DFT results

r2SCAN+D4 run on Ge2SiSb3(20-1) slab (C2/m, monoclinic) finished: ionization potential (IP) = 4.79 eV
r²SCAN run on Sc5N4(10-14) slab (R-3m, rhombohedral) finished: surface energy = 1.83 J m-2
HSE06 run on rock-salt CaTe (Fm-3m) finished: calculated bandgap = 2.29 eV; vs observed: optical gap 4.1 eV
r2SCAN+rVV10 run on Bi2Ca (Cmcm, orthorhombic) finished: E_form = -0.64 eV per atom
isotropic Eliashberg theory in r2SCAN run on Sc5Ni2 (C2/c) finished: r2SCAN-based critical temperature within the isotropic Migdal–Eliashberg formalism = 3.8 K
r²SCAN run on Pt2NiCo (P4/mmm, tetragonal) finished: ρ = 15.84 g/cm³, E_hull (compound itself excluded from the hull) = -4 meV per atom, energy of cohesion = 5.33 eV per atom, D(E_F) = 0.72 per eV per atom
r2SCAN+rVV10, with HSE06's ε∞ run on K2TlGdI6 (C2) finished: static k value = 6.4
DD-RSH-CAM with spin-orbit coupling run on Ag2Al2SeS3 (C2) finished: calculated bandgap = 3.55 eV
r2SCAN, harmonic run on InYS3 (P21/m, monoclinic) finished: r2SCAN rms vibrational amplitude of In per Cartesian direction at 298 K = 0.1248 Å
HSE06 run on HgAg2SiSe3S (Cm, monoclinic) finished: calculated bandgap = 1.01 eV
r²SCAN run on FeAsS (P21/c, monoclinic) finished: G-modulus = 130 GPa, modulus of elasticity = 304 GPa
r2SCAN+rVV10 run on Zn3Te2Se (Imm2, orthorhombic) finished: ρ = 5.62 g/cm³, E_hull (compound itself excluded from the hull) = 14 meV per atom, energy of cohesion = 2.74 eV per atom